In experiments on InAs (F-43m), the shear modulus is 29.5 GPa (isotropic average of measured elastic constants) and the Young's modulus is 74 GPa. When rock-salt InAs (space group Fm-3m) is calculated with r²SCAN, the shear modulus of elasticity is 33 GPa and the tensile modulus is 86 GPa. When Nb5C4N (space group I4/m) is calculated with r²SCAN, the shear modulus of elasticity is 199 GPa and the tensile modulus is 490 GPa. We ran r²SCAN on Cd2Ru3O8 (space group C2/m) and found that its shear modulus of elasticity is 41 GPa and its tensile modulus is 114 GPa. We ran r²SCAN on monoclinic LaMoO4 (space group P2_1/c, No. 14) and found that its shear modulus of elasticity is 53 GPa and its tensile modulus is 141 GPa. We ran r2SCAN+rVV10 on rhombohedral Ba2BN2Br (space group R-3m, No. 166) and found that its shear modulus of elasticity is 10 GPa and its tensile modulus is 27 GPa. When Sr2Pt4In3 (space group Cmce) is calculated with GGA-PBEsol, the shear modulus of elasticity is 32 GPa and the tensile modulus is 87 GPa. When tetragonal Pd6CuSn2 (space group P4_2/mnm, No. 136) is calculated with r²SCAN, the shear modulus of elasticity is 41 GPa and the tensile modulus is 113 GPa. When hexagonal BaGeSi3O9 (space group P-6c2, No. 188) is calculated with r2SCAN+rVV10, the shear modulus of elasticity is 70 GPa and the tensile modulus is 181 GPa.